| Crystal | Space group | System | Method | Average volume per atom [Å3/atom] | lab value |
|---|---|---|---|---|---|
| Bi5GeS5 | C2/m | - | DFT-LDA | 25.8 | - |
| Ni2In-type F2Sr | P63/mmc, hexagonal | under 12 GPa | hybrid DFT (HSE06) | 12.5 | F2Sr (Fm-3m) at ambient pressure: volume = 16.26 Å³/atom (diffraction) |
| CoCuIrRh | P3m1, trigonal | - | DFT (PBEsol) | 12.7 | - |
| Sc5IrIn4 | P4/mmm | +1% biaxial strain in the (001) plane | DFT (r2SCAN) | 21.4 | - |
| Mn5SeTe4 | I-4m2, tetragonal | magnetic moments reversed on every other (110) plane | DFT (PBEsol) | 27.5 | - |
| AgBiBr6Rb2 | Fm-3m, cubic | +2% [111] uniaxial strain | DFT (r2SCAN) | 36.1 | - |
| HfS5Sn3Te3 | P3m1, trigonal | - | rev-vdW-DF2 | 26.1 | - |
| Cd7HgS6Se2 | P3m1, trigonal | - | DFT (PBEsol) | 25.6 | - |